Simulation summary

When AgCu7O4 (space group C2/m) is calculated with PBEsol, the V/N is 13 Å^3/atom.
We ran HSE06 on CoNi (space group P4/nmm) and found that its density of electronic states g(E) within roughly 0.2 eV on either side of the Fermi level is 0.451 states/eV per atom, its spin polarisation near the Fermi level is -59.34 % and its largest atomic spin magnetic moment is 2.078 μB. In the lab, CoNi (alloy, Fm-3m) shows an ordered moment of 1.8 μB (for Co, neutron diffuse scattering).
We ran rev-vdW-DF2 on ZnB2C8N8 (space group P-3m1) and found that its lattice parameter along the a axis is 7.501 Å, its unit cell dimension c is 5.900 Å, its ρ_calc is 1.705 g/cm^3 and its average nearest-neighbour interatomic distance is 1.255 Å.
When Ni3Al4 (space group R-3m) is calculated with PBEsol, the density of electronic states g(E) within roughly 0.2 eV on either side of the Fermi level is 0.494 states/eV per atom.
We ran PBEsol on AsGa2Sb (space group Aem2) and found that its energy per atom referenced to the I-42d atomic arrangement is 2.350 meV atom⁻¹.
We ran HSEsol on 2H-AlCuO2 (space group P63/mmc) and found that its calculated E_g is 3.5 eV.
When Fe3O14SbSi2Sr3 (space group P321) (uud spin arrangement) is calculated with HSE06, the largest atomic spin magnetic moment is 3.846 μB and the relative energy ΔE (FM start = 0) is -12.70 meV per Fe atom. Measurements on Fe3O14SbSi2Sr3 (P321) find an ordered moment of 4.31 μB (for Fe, 1.8 K, neutron powder diffraction).
We ran PBEsol on NaLi2AgI4 (space group Aem2) and found that its V/N is 35 Å^3/atom.
We ran SCAN0 on Ge2O6PbSr (space group Fm-3m) and found that its calculated E_g is 2.4 eV.
When CrN4TiW2 (space group P3m1) (ordered P3m1 structure with 4% unlike-atom pairs) is calculated with PBEsol, the formation energy per atom is -0.8 eV/atom.
When Al (shear strain of +2.25% between the [001] and [110] directions) is calculated with LDA, the density of electronic states g(E) within roughly 0.2 eV on either side of the Fermi level is 0.371 states/eV per atom, the average Fermi velocity is 15.01 10⁵ m/s, the strain energy per atom is 1.125 meV atom⁻¹ and the shear stress is 1.144 GPa.
We ran PET-OMat-S (machine-learned potential) on S2Sc6Zn (space group P-62c) and found that its polycrystalline shear wave velocity is 2.564 km/s and its Debye temperature from elastic wave velocities is 320.5 K.
When C4CaO4 (space group I41/amd) (under uniaxial strain of +1.6% in the [100] direction, other dimensions fixed) is calculated with PBEsol, the calculated E_g^dir is 3.784 eV.
When 3R-AgAlO2 (-1.5% uniaxial strain parallel to [11-20]) is calculated with r2SCAN, the calculated E_g is 1.8 eV. Experiment gives unstrained AgAlO2 (3-layer polytype, R-3m) a band gap of 3.2 eV (powder, diffuse reflectance).
We ran BLYP on CoN2 (space group Pnnm) and found that its magnetic moment is 0.2 Bohr magnetons per atom.
When FeO4Sr2 (space group I4/mmm) (collinear uudd ordering) is calculated with PBEsol, the magnetic moment is 0.0 Bohr magnetons per atom.
We ran r²SCAN+D3(BJ) on MoSe6W2 (space group P-6m2) (biaxial ε_∥ = -0.75%, (0001) plane) and found that its calculated E_g^dir is 1.433 eV.
We ran HSE06 on Fe2Co3Ni4 (space group C2/m) and found that its calculated E_g is 0.0 eV.
When Cs2S2Se (space group Cmc21) (-2% uniaxial strain parallel to [001]) is calculated with r2SCAN, the average electron effective mass is 0.61 m0.
We ran HSE06 on AgAu5Hf4Pd2 (space group I4mm) (ordered I4mm structure with 10% unlike-atom pairs) and found that its calculated E_g is 0.0 eV.
We ran r2SCAN on Ag3Cu3Ga2 (space group Pmmm) and found that its density of electronic states g(E) within roughly 0.2 eV on either side of the Fermi level is 0.288 states/eV per atom.
We ran r2SCAN on Hf2NiPtSi2 (space group R3m) (fixed Ti2PtNiSi2 cell) and found that its K_0 is 257 GPa.
When CdO2Sr (space group P4/mmm) is calculated with PBEsol, the V/N is 15 Å^3/atom.
We ran rSCAN on AuNb (space group P4/mmm) ((001) biaxial strain, ε_∥ = +2%, ε_⊥ = 0) and found that its calculated E_g is 0.0 eV.
When In3S6Sc (space group R-3) (biaxial ε_∥ = +0.5%, (10-10) plane) is calculated with HSE06, the calculated E_g is 2.1 eV.
When MoRb4S4 (space group P-43m) is calculated with LDA, the magnetic moment is 0.2 Bohr magnetons per atom.
When Bi2Ca5O2 (space group P4/mmm) (biaxial ε_∥ = +1.2%, (001) plane) is calculated with r2SCAN, the V/N is 25 Å^3/atom.
We ran PET-OMat-S (machine-learned potential) on N6Sr (space group Fddd) and found that its VRH shear modulus G is 16.85 GPa, its E_Hill is 43.77 GPa, its Hill-averaged Poisson ratio is 0.299, its longitudinal wave speed c_L in a polycrystal is 4.747 km/s, its polycrystalline shear wave velocity is 2.542 km/s and its Debye temperature from elastic wave velocities is 338.2 K.
We ran GFN1-xTB (tight binding) on Sn (space group P63/mmc) and found that its V/N is 34 Å^3/atom. When Sn (I41/amd) is measured, the volume is 27.06 Å³/atom (298 K, diffraction).
When GaHfNi (space group P-62m) (biaxial ε_∥ = +1.5%, (0001) plane) is calculated with PET-OMat-S (machine-learned potential), the strain energy per atom is 2.558 meV atom⁻¹ and the ⟨σ_∥⟩ (tension positive) is 1.841 GPa.
We ran SevenNet-l3i5 (machine-learned potential) on EuCuSH (space group P4/nmm) and found that its formation energy per atom is -0.8 eV/atom.
When chalcopyrite MgP2Si (+0.5% uniaxial strain parallel to [100]) is calculated with r2SCAN, the average electron effective mass is 0.35 m0.